Relaxed structures from a DFT study of Sr on Zr's site in PbZrO3 (Pbam)

They can include metastable forms and reference structures, such as a clean host or a free molecule. Learned potentials proposed many of the starting structures, and made any amorphous part.

A periodic cell (48 O, 16 Pb, 1 Sr and 15 Zr atoms, charge -1, net moment 1 μB), relaxed in HSE06:
80
Lattice="-5.9157 0 8.2202 5.9157 0 8.2202 0 11.8259 0" pbc="T T T"
O -0.076 8.904 1.694
O 0.286 2.306 1.943
Sr 1.243 4.453 1.926
Zr -1.469 7.474 2.063
O -0.264 11.519 2.511
O -0.154 6.166 2.739
Pb 1.172 1.555 3.977
Pb -1.762 4.555 4.014
O -1.369 1.734 4.114
Pb 1.637 7.234 4.053
O -1.671 8.125 4.136
O 1.306 9.979 4.134
O 1.747 3.942 4.249
Pb -1.065 10.387 4.297
O -2.833 5.952 5.562
O -0.038 11.74 5.828
O 3.002 5.887 5.888
O 0.04 5.953 5.96
O -2.858 11.692 5.971
Zr -1.55 1.485 6.129
O 2.997 11.787 6.067
Zr 4.396 1.45 6.151
Zr 1.416 4.419 6.165
Zr -1.42 7.384 6.186
Zr 1.601 10.348 6.176
Zr -4.393 10.367 6.169
O 0.142 2.818 6.42
O -2.824 3.029 6.381
O -3.227 8.668 6.414
O 2.818 8.75 6.447
O -0.191 9.014 6.38
O 3.097 3.004 6.564
O -3.943 4.966 7.959
Pb 4.098 4.306 8.139
O -1.197 1.133 8.211
O 4.738 1.095 8.221
Pb -4.736 1.415 8.189
Pb 1.195 1.523 8.21
Pb -1.768 4.342 8.184
O 1.81 4.755 8.233
O -1.749 7.123 8.193
O 4.187 7.081 8.247
Pb -4.168 7.427 8.189
Pb 1.82 7.439 8.188
Pb -1.179 10.278 8.199
Pb 4.713 10.257 8.222
O -4.733 10.74 8.236
O 1.169 10.664 8.209
O 3.212 3.107 10.015
O -2.551 3.155 10.034
O 2.768 8.799 9.988
O -0.18 9.018 10.03
O 0.287 2.742 10.104
O -3.068 8.819 10.066
Zr -1.576 1.406 10.249
Zr 4.332 1.413 10.286
Zr 1.423 4.454 10.275
Zr -1.414 7.383 10.299
Zr -4.4 10.291 10.298
Zr 1.495 10.348 10.271
O -3.153 0.12 10.383
O 2.775 0.084 10.432
O -0.022 5.872 10.359
O -0.075 11.789 10.632
O 2.942 5.959 10.684
O -2.928 6.066 10.756
Pb -1.897 4.375 12.117
Pb 1.126 1.456 12.172
O -1.394 1.773 12.325
O 1.643 4.085 12.284
O 1.274 10.01 12.344
Pb 1.728 7.389 12.408
O -1.41 7.788 12.35
Pb -1.13 10.255 12.378
O 0.057 0.049 14.076
O 0.145 6.035 14.228
Zr 1.415 4.413 14.314
Zr -1.412 7.338 14.358
O 0.089 2.933 14.641
O -0.21 9.046 14.633

A periodic cell (48 O, 16 Pb, 1 Sr and 15 Zr atoms, charge -2), relaxed in HSE06:
80
Lattice="-5.9157 0 8.2202 5.9157 0 8.2202 0 11.8259 0" pbc="T T T"
O -0.168 8.992 1.776
O 0.231 2.404 1.911
Sr 1.284 4.468 1.957
Zr -1.47 7.459 2.089
O -0.114 11.657 2.426
O -0.079 6.212 2.663
Pb 1.138 1.505 3.913
Pb -1.784 4.566 4.036
Pb 1.669 7.306 3.994
O -1.369 1.687 4.115
O -1.749 7.913 4.144
O 1.326 10.023 4.122
Pb -1.186 10.461 4.166
O 1.77 3.936 4.269
O -2.867 5.893 5.626
O 3.001 5.894 5.876
O -0.011 11.791 5.896
O 0.029 5.945 5.955
Zr -1.536 1.463 6.148
Zr -1.42 7.389 6.136
Zr 1.554 10.366 6.139
O -2.926 11.768 6.06
O 2.987 11.797 6.064
Zr 4.378 1.447 6.155
Zr 1.415 4.438 6.163
Zr -4.396 10.37 6.172
O -2.809 3.028 6.401
O -3.208 8.691 6.406
O 2.806 8.763 6.429
O -0.175 8.983 6.389
O 0.137 2.851 6.453
O 3.108 3.011 6.565
O -3.966 4.965 7.982
O -1.18 1.12 8.228
O 4.727 1.086 8.206
Pb -4.751 1.434 8.184
Pb 1.186 1.528 8.165
Pb 4.091 4.336 8.156
Pb -1.776 4.351 8.164
O 1.813 4.771 8.233
O -1.769 7.14 8.198
O 4.166 7.107 8.245
Pb -4.144 7.446 8.191
Pb 1.814 7.464 8.161
Pb -1.171 10.283 8.156
Pb 4.708 10.256 8.212
O 1.173 10.627 8.22
O -4.734 10.685 8.225
O -2.551 3.126 10.014
O 3.176 3.074 9.991
O 2.694 8.734 10.044
O 0.276 2.762 10.069
O -3.144 8.755 10.098
O -0.237 9.072 10.073
Zr -1.539 1.425 10.257
Zr 4.347 1.419 10.26
Zr 1.421 4.446 10.274
O 0.017 5.912 10.344
Zr -1.403 7.387 10.282
Zr -4.413 10.338 10.295
Zr 1.497 10.359 10.267
O -3.069 0.079 10.387
O 2.9 11.798 10.433
O 2.97 5.897 10.667
O -0.01 11.82 10.658
O -2.878 6.051 10.784
Pb -1.895 4.405 12.169
Pb 1.113 1.462 12.257
O -1.347 1.783 12.334
O 1.645 4.075 12.289
O -1.438 7.794 12.349
O 1.289 10.004 12.347
Pb -1.136 10.251 12.331
Pb 1.793 7.412 12.36
O 0.046 0.041 14.06
Zr 1.418 4.438 14.329
O 0.098 6.003 14.256
Zr -1.417 7.356 14.355
O 0.129 2.889 14.641
O -0.204 9.041 14.642

A periodic cell (48 O, 16 Pb, 1 Sr and 15 Zr atoms, charge -1, net moment 1 μB), relaxed in HSE06:
80
Lattice="-5.9157 0 8.2202 5.9157 0 8.2202 0 11.8259 0" pbc="T T T"
O -0.162 9.01 1.813
O 0.242 2.377 1.932
Sr 1.295 4.451 1.948
Zr -1.467 7.453 2.079
O -0.099 11.69 2.508
O -0.108 6.174 2.661
Pb 0.998 1.47 3.872
Pb -1.774 4.585 4.014
Pb 1.647 7.288 4.045
O -1.363 1.767 4.105
O -1.742 7.91 4.135
O 1.354 9.989 4.128
Pb -1.199 10.391 4.185
O 1.73 3.695 4.272
O -2.856 5.899 5.628
O 0.159 0.151 5.727
O 2.979 5.868 5.796
O 0.056 5.953 5.917
Zr -1.41 7.383 6.135
Zr 1.587 10.363 6.133
O -2.834 11.721 6.058
O 3.067 11.745 6.054
Zr -1.548 1.506 6.152
Zr 4.396 1.455 6.15
Zr 1.426 4.408 6.174
Zr -4.363 10.383 6.175
O -0.227 9.066 6.349
O -2.837 3.016 6.392
O -3.226 8.663 6.383
O 2.794 8.749 6.433
O 0.082 2.908 6.518
O 3.104 2.994 6.588
O -3.964 4.977 7.975
O -1.192 1.091 8.212
O 4.736 1.084 8.221
Pb -4.743 1.411 8.175
Pb 1.181 1.514 8.163
Pb 4.1 4.324 8.16
Pb -1.752 4.39 8.16
O 1.802 4.761 8.217
O -1.763 7.135 8.188
O 4.173 7.094 8.23
Pb -4.138 7.422 8.177
Pb 1.813 7.472 8.206
Pb -1.197 10.227 8.223
Pb 4.71 10.245 8.189
O -4.719 10.684 8.234
O 1.151 10.655 8.189
O 3.184 3.085 9.99
O -2.501 3.16 10.019
O 2.739 8.774 10.002
O -0.163 8.989 10.016
O 0.298 2.727 10.088
O -3.08 8.807 10.069
Zr -1.551 1.413 10.25
Zr 4.305 1.414 10.244
Zr 1.415 4.452 10.269
O -0.052 5.846 10.348
Zr -1.42 7.382 10.304
Zr -4.405 10.316 10.315
Zr 1.48 10.348 10.263
O 2.879 11.814 10.425
O -3.162 0.17 10.465
O 2.941 5.921 10.642
O -0.049 11.785 10.625
O -2.913 6.051 10.808
Pb -1.853 4.362 12.114
Pb 1.119 1.483 12.195
O -1.315 1.775 12.331
O 1.622 4.08 12.284
O -1.436 7.809 12.348
O 1.314 10.019 12.345
Pb 1.787 7.418 12.404
Pb -1.134 10.269 12.436
O 0.089 0.054 14.093
O 0.102 6.014 14.246
Zr 1.416 4.431 14.328
Zr -1.427 7.337 14.345
O -0.223 9.058 14.602
O 0.108 2.907 14.667

A periodic cell (48 O, 16 Pb, 1 Sr and 15 Zr atoms), relaxed in DD-RSH-CAM:
80
Lattice="-5.9157 0 8.2202 5.9157 0 8.2202 0 11.8259 0" pbc="T T T"
O -0.299 9.112 1.763
O 0.218 2.435 1.923
Sr 1.175 4.572 2.058
Zr -1.439 7.473 2.14
O 0.028 11.659 2.575
O 0.312 6.68 2.872
Pb 2.033 7.46 3.833
Pb 1.157 1.566 3.925
O -1.328 1.674 4.114
Pb -1.284 10.466 4.083
O -1.813 7.832 4.165
O 1.462 9.53 4.155
O 1.756 3.957 4.29
Pb -1.897 4.428 4.312
O 2.614 6.318 5.603
O -3.008 5.915 5.753
O -0.03 11.681 5.843
O -2.931 11.792 6.026
O 2.931 11.798 6.018
Zr -1.505 1.418 6.14
O -0.168 5.792 6.052
Zr 4.33 1.412 6.16
Zr 1.355 4.465 6.156
Zr -1.419 7.359 6.153
Zr 1.542 10.329 6.161
Zr -4.384 10.403 6.169
O -2.718 3.064 6.258
O 0.188 2.826 6.44
O -3.193 8.711 6.408
O 3.201 3.102 6.495
O -0.136 8.889 6.453
O 2.909 8.877 6.61
O -4.101 4.674 8.019
Pb -1.114 10.229 8.143
Pb 4.667 10.241 8.145
O -1.194 1.195 8.217
O 4.742 1.167 8.207
Pb -4.786 1.572 8.165
Pb -1.888 4.24 8.177
Pb 4.099 4.238 8.234
O 1.882 4.747 8.191
O 4.202 7.093 8.243
O -1.791 7.169 8.228
Pb -4.117 7.518 8.165
Pb 1.855 7.5 8.2
O 1.198 10.544 8.219
O -4.664 10.573 8.237
Pb 1.156 1.618 8.252
O 3.134 2.981 9.98
O 0.259 2.839 10.057
O -2.614 3.058 10.142
O -3.244 8.624 10.127
O 2.738 8.701 10.101
O -0.23 9.054 10.117
Zr -1.31 7.342 10.22
Zr -4.438 10.329 10.236
Zr -1.54 1.364 10.257
Zr 4.369 1.42 10.281
Zr 1.485 4.467 10.267
O 0.098 5.943 10.341
Zr 1.54 10.383 10.27
O 3.072 11.662 10.43
O -2.983 11.772 10.431
O 0.058 0.009 10.569
O 3.13 5.831 10.595
O -2.826 6.035 10.795
Pb -1.922 4.25 12.103
O -1.311 1.708 12.333
O 1.678 4.098 12.29
O -1.659 7.884 12.32
O 1.332 10.019 12.339
Pb -1.115 10.294 12.264
Pb 1.078 1.565 12.392
Pb 1.83 7.504 12.374
O 0.017 11.819 14.129
O -0.131 5.899 14.249
Zr 1.302 4.499 14.336
Zr -1.444 7.425 14.395
O 0.199 2.781 14.506
O -0.17 8.969 14.585

A periodic cell (48 O, 16 Pb, 1 Sr and 15 Zr atoms, charge -1, net moment 1 μB), relaxed in DD-RSH-CAM:
80
Lattice="-5.9157 0 8.2202 5.9157 0 8.2202 0 11.8259 0" pbc="T T T"
O -0.122 8.957 1.728
Sr 1.235 4.451 1.916
O 0.254 2.324 1.964
Zr -1.468 7.478 2.047
O -0.22 11.552 2.515
O -0.103 6.222 2.673
Pb 1.103 1.598 3.985
Pb -1.794 4.564 4.032
Pb 1.649 7.24 3.964
O -1.361 1.707 4.128
O -1.647 8.113 4.142
O 1.276 9.988 4.135
Pb -0.998 10.35 4.222
O 1.747 3.98 4.252
O -2.828 5.971 5.562
O -0.11 11.674 5.846
O 2.991 5.901 5.946
O 0.02 5.93 5.988
Zr 4.381 1.425 6.147
Zr -1.573 1.467 6.135
O -2.94 11.775 6.066
O 2.956 11.81 6.085
Zr 1.419 4.433 6.17
Zr -1.388 7.383 6.196
Zr 1.599 10.349 6.174
Zr -4.388 10.393 6.167
O 0.168 2.8 6.393
O -2.797 3.059 6.378
O -3.224 8.68 6.377
O 2.836 8.783 6.441
O -0.148 8.967 6.414
O 3.111 3.005 6.541
O -3.94 4.952 7.951
Pb 4.06 4.252 8.146
Pb 1.862 7.482 8.143
O 4.725 1.147 8.228
O -1.191 1.203 8.216
Pb -4.79 1.401 8.173
Pb 1.152 1.585 8.236
Pb -1.795 4.3 8.18
O 1.802 4.691 8.248
O 4.198 7.142 8.241
O -1.758 7.17 8.197
Pb -4.13 7.415 8.165
Pb 4.738 10.231 8.17
Pb -1.128 10.272 8.174
O 1.17 10.616 8.207
O -4.742 10.687 8.243
O 3.196 3.082 10.025
O 2.739 8.78 10.006
O 0.296 2.777 10.148
O -2.554 3.129 10.064
O -3.124 8.763 10.123
O -0.223 9.056 10.08
Zr -1.593 1.37 10.253
Zr 4.322 1.407 10.291
Zr 1.428 4.488 10.286
Zr -1.396 7.378 10.294
Zr -4.394 10.289 10.284
Zr 1.504 10.359 10.267
O 2.82 0.036 10.43
O -3.124 0.076 10.353
O 0.003 5.902 10.355
O -0.033 0.008 10.569
O 2.974 5.948 10.686
O -2.89 6.041 10.745
Pb 1.078 1.498 12.133
Pb -1.92 4.336 12.08
O -1.366 1.726 12.322
O 1.687 4.112 12.296
O 1.263 10.063 12.344
Pb 1.778 7.423 12.448
O -1.421 7.768 12.35
Pb -1.104 10.166 12.371
O 0.02 0.025 14.158
O 0.149 6.027 14.238
Zr 1.406 4.406 14.316
Zr -1.405 7.309 14.353
O 0.109 2.917 14.615
O -0.207 9.032 14.596

A periodic cell (48 O, 16 Pb, 1 Sr and 15 Zr atoms, charge -1, net moment 1 μB), relaxed in DD-RSH-CAM:
80
Lattice="-5.9157 0 8.2202 5.9157 0 8.2202 0 11.8259 0" pbc="T T T"
Sr 1.283 4.448 1.946
O -0.244 9.096 1.87
O 0.205 2.409 1.96
Zr -1.465 7.46 2.068
O 0.002 6.283 2.542
O -0.035 11.743 2.539
Pb 0.91 1.533 3.932
Pb 1.676 7.33 3.924
O -1.368 1.764 4.121
Pb -1.821 4.583 4.055
O -1.719 7.85 4.133
O 1.319 10.003 4.129
Pb -1.14 10.362 4.112
O 1.726 3.736 4.277
O -2.865 5.908 5.648
O 0.128 0.145 5.733
O 2.987 5.86 5.861
O 0.036 5.936 5.961
Zr 4.388 1.428 6.146
Zr -1.384 7.382 6.137
Zr 1.585 10.37 6.129
O -2.869 11.756 6.106
O 3.036 11.764 6.077
Zr -1.568 1.497 6.167
Zr 1.42 4.431 6.189
Zr -4.358 10.402 6.171
O -3.227 8.666 6.331
O -2.816 3.045 6.401
O 2.811 8.783 6.42
O -0.216 9.052 6.353
O 0.101 2.897 6.498
O 3.118 2.993 6.571
O -3.967 4.954 7.975
Pb 4.728 10.214 8.13
O -1.181 1.145 8.211
O 4.73 1.135 8.229
Pb -4.799 1.401 8.167
Pb 1.141 1.559 8.197
Pb -1.786 4.339 8.172
Pb 4.069 4.266 8.165
O 1.801 4.714 8.229
O -1.776 7.194 8.193
O 4.174 7.178 8.219
Pb -4.122 7.413 8.153
Pb 1.849 7.519 8.167
Pb -1.159 10.215 8.218
O -4.729 10.614 8.236
O 1.141 10.602 8.187
O 3.157 3.051 9.989
O 2.696 8.745 10.026
O 0.295 2.775 10.137
O -2.519 3.121 10.051
O -0.227 9.043 10.075
Zr 4.299 1.417 10.244
O -3.172 8.716 10.154
Zr -1.568 1.369 10.252
Zr 1.423 4.481 10.272
O -0.014 5.883 10.345
Zr -1.404 7.367 10.294
Zr -4.4 10.321 10.304
Zr 1.494 10.359 10.261
O -3.077 0.062 10.373
O 2.936 11.76 10.418
O 0.025 0.028 10.553
O 2.992 5.893 10.631
O -2.862 6.007 10.792
Pb 1.077 1.525 12.147
Pb -1.883 4.316 12.089
O -1.309 1.723 12.329
O 1.683 4.108 12.295
O -1.443 7.782 12.344
O 1.293 10.068 12.344
Pb 1.832 7.456 12.444
Pb -1.101 10.15 12.437
O 0.073 0.046 14.185
Zr 1.403 4.428 14.335
O 0.1 5.996 14.257
Zr -1.428 7.294 14.34
O -0.231 9.047 14.542
O 0.125 2.897 14.642

A periodic cell (48 O, 16 Pb and 16 Zr atoms), relaxed in DD-RSH-CAM with forces of up to 0.13 eV/Å left:
80
Lattice="-5.9157 0 8.2202 5.9157 0 8.2202 0 11.8259 0" pbc="T T T"
O 0.214 2.81 1.903
O -0.195 8.996 1.859
Zr 1.383 4.478 2.038
Zr -1.415 7.375 2.06
O -0.013 5.92 2.158
O -0.027 11.817 2.378
Pb 1.065 1.565 4.031
O -1.317 1.767 4.108
O 1.644 4.137 4.101
Pb -1.892 4.447 4.078
Pb 1.881 7.422 4.086
O -1.647 7.685 4.107
O 1.297 10.058 4.114
Pb -1.077 10.364 4.132
O -2.955 5.911 5.814
O 2.96 5.925 5.861
O -0.022 11.81 5.865
Zr 4.364 1.438 6.141
Zr -1.548 1.458 6.149
O 0.002 5.913 6.063
O -2.933 11.813 6.072
O 2.965 11.82 6.078
Zr 1.416 4.471 6.15
Zr -1.39 7.356 6.152
Zr -4.362 10.406 6.154
Zr 1.556 10.398 6.154
O 0.19 2.838 6.343
O -3.184 8.719 6.315
O -2.783 3.08 6.37
O 3.135 3.072 6.376
O 2.76 8.754 6.365
O -0.204 9 6.358
O -1.202 1.317 8.223
O 4.707 1.295 8.227
Pb -4.816 1.572 8.157
Pb 1.125 1.619 8.2
Pb -1.829 4.273 8.203
Pb 4.081 4.26 8.19
O 1.757 4.636 8.218
O -4.139 4.671 8.219
O -1.777 7.197 8.216
O 4.158 7.196 8.212
Pb -4.095 7.528 8.214
Pb 1.841 7.542 8.185
Pb -1.119 10.217 8.196
Pb 4.78 10.19 8.181
O -4.719 10.54 8.215
O 1.183 10.56 8.217
O 0.226 2.812 10.135
O -2.728 3.121 10.126
O 3.153 3.093 10.087
O -3.168 8.738 10.106
O 2.775 8.758 10.056
O -0.216 9.015 10.103
Zr -1.57 1.414 10.271
Zr 4.342 1.441 10.271
Zr 1.407 4.492 10.268
Zr -1.406 7.36 10.266
Zr -4.386 10.375 10.277
Zr 1.552 10.367 10.27
O -2.988 0.009 10.366
O 2.923 0.022 10.395
O -0.036 5.896 10.385
O -0.003 0.021 10.563
O -2.968 5.927 10.615
O 2.955 5.914 10.613
Pb 1.079 1.525 12.183
Pb -1.884 4.369 12.223
O -1.316 1.772 12.327
O 1.643 4.134 12.328
O -1.649 7.72 12.326
O 1.285 10.081 12.328
Pb -1.078 10.247 12.344
Pb 1.884 7.422 12.426
O 0.013 0.022 14.146
O 0.043 5.945 14.266
Zr 1.406 4.448 14.374
Zr -1.404 7.33 14.378
O -0.224 9.017 14.534
O 0.16 2.864 14.611

A periodic cell (48 O, 16 Pb, 1 Sr and 15 Zr atoms, charge -2), relaxed in HSE06:
80
Lattice="-5.9157 0 8.2202 5.9157 0 8.2202 0 11.8259 0" pbc="T T T"
O -0.209 9.036 1.809
O 0.224 2.407 1.928
Sr 1.283 4.457 1.947
Zr -1.476 7.462 2.08
O -0.099 11.678 2.442
O -0.016 6.263 2.598
Pb 1.129 1.513 3.909
Pb 1.665 7.333 3.916
O -1.378 1.674 4.121
Pb -1.8 4.554 4.061
O -1.727 7.891 4.143
O 1.318 10.039 4.123
Pb -1.193 10.464 4.121
O 1.78 3.951 4.263
O -2.873 5.895 5.624
O 3.016 5.883 5.943
O -0.049 11.754 5.929
O 0.009 5.918 5.974
Zr -1.539 1.466 6.149
Zr -1.407 7.391 6.133
Zr 1.553 10.366 6.131
O -2.941 11.783 6.089
O 2.972 11.808 6.077
Zr 4.375 1.442 6.152
Zr 1.418 4.436 6.159
Zr -4.397 10.366 6.169
O 0.146 2.834 6.442
O -2.804 3.048 6.4
O -3.199 8.687 6.387
O 2.826 8.78 6.438
O -0.141 8.952 6.419
O 3.105 3.004 6.576
O -3.952 4.979 7.981
Pb 4.086 4.339 8.14
Pb 1.812 7.46 8.126
Pb -1.165 10.327 8.108
O -1.181 1.131 8.232
O 4.725 1.082 8.212
Pb -4.76 1.413 8.172
Pb 1.195 1.535 8.167
Pb -1.761 4.359 8.171
O 1.805 4.761 8.239
O -1.782 7.129 8.2
O 4.177 7.127 8.245
Pb -4.159 7.42 8.166
Pb 4.685 10.25 8.189
O 1.17 10.639 8.222
O -4.74 10.683 8.228
O -2.537 3.143 10.04
O 3.168 3.07 9.992
O 2.685 8.731 10.039
O 0.275 2.768 10.09
O -0.26 9.087 10.091
O -3.178 8.726 10.154
Zr -1.541 1.421 10.26
Zr 4.339 1.423 10.255
Zr 1.423 4.444 10.271
O 0.02 5.915 10.347
Zr -1.404 7.382 10.267
Zr -4.42 10.34 10.285
Zr 1.489 10.349 10.26
O -3.071 0.08 10.379
O 2.907 11.783 10.448
O 0.001 0.014 10.648
O 2.989 5.89 10.674
O -2.864 6.034 10.778
Pb -1.889 4.389 12.142
Pb 1.112 1.444 12.241
O -1.349 1.777 12.339
O 1.663 4.079 12.297
O -1.415 7.787 12.347
O 1.282 10.022 12.347
Pb -1.133 10.198 12.32
Pb 1.796 7.394 12.372
O 0.054 0.057 14.092
Zr 1.418 4.428 14.333
O 0.12 6.012 14.265
Zr -1.417 7.342 14.352
O -0.207 9.049 14.625
O 0.113 2.908 14.655

A periodic cell (48 O, 16 Pb, 1 Sr and 15 Zr atoms, charge -2), relaxed in DD-RSH-CAM:
80
Lattice="-5.9157 0 8.2202 5.9157 0 8.2202 0 11.8259 0" pbc="T T T"
O -0.227 9.057 1.842
O 0.197 2.435 1.945
Sr 1.262 4.473 1.945
Zr -1.476 7.469 2.077
O -0.085 11.691 2.394
O 0.011 6.313 2.557
Pb 1.089 1.588 3.917
Pb 1.676 7.343 3.856
O -1.346 1.635 4.126
Pb -1.849 4.553 4.08
O -1.728 7.862 4.144
O 1.282 10.075 4.125
Pb -1.131 10.445 4.104
O 1.766 3.984 4.265
O -2.882 5.904 5.635
O -0.009 5.907 5.999
O 2.992 5.902 5.984
O -0.054 11.746 5.993
Zr 4.375 1.426 6.148
Zr -1.398 7.381 6.139
Zr 1.565 10.385 6.133
O -2.94 11.785 6.107
O 2.969 11.815 6.087
Zr -1.547 1.446 6.153
Zr 1.419 4.46 6.164
Zr -4.389 10.389 6.168
O 0.161 2.835 6.421
O -2.78 3.053 6.377
O -3.21 8.682 6.359
O 2.827 8.801 6.427
O -0.156 8.953 6.398
O 3.123 3.007 6.551
O -3.952 4.941 7.976
Pb 1.855 7.52 8.109
Pb -1.117 10.292 8.104
O 4.716 1.143 8.216
O -1.195 1.22 8.235
Pb -4.815 1.425 8.166
Pb 1.151 1.585 8.17
Pb -1.797 4.292 8.162
Pb 4.051 4.28 8.159
O 1.79 4.678 8.247
O -1.788 7.179 8.203
O 4.186 7.204 8.239
Pb -4.118 7.445 8.168
Pb 4.734 10.215 8.175
O -4.725 10.609 8.228
O 1.182 10.554 8.221
O 3.159 3.046 10.008
O 0.282 2.781 10.137
O -2.554 3.118 10.089
O 2.678 8.73 10.066
O -0.269 9.082 10.114
O -3.208 8.701 10.181
Zr -1.554 1.385 10.26
Zr 4.332 1.408 10.262
Zr 1.422 4.468 10.275
O 0.019 5.913 10.342
Zr -1.386 7.371 10.27
Zr -4.415 10.354 10.286
Zr 1.501 10.367 10.265
O -3.05 0.047 10.359
O 2.923 11.767 10.431
O 0.021 0.03 10.58
O 3.007 5.877 10.656
O -2.854 6.027 10.766
Pb -1.914 4.364 12.097
Pb 1.08 1.501 12.194
O -1.311 1.738 12.336
O 1.688 4.087 12.298
O -1.429 7.77 12.346
O 1.272 10.047 12.347
Pb -1.112 10.136 12.335
Pb 1.84 7.444 12.399
O 0.049 0.043 14.169
Zr 1.405 4.436 14.334
O 0.095 5.992 14.272
Zr -1.415 7.322 14.349
O 0.142 2.886 14.645
O -0.208 9.034 14.587
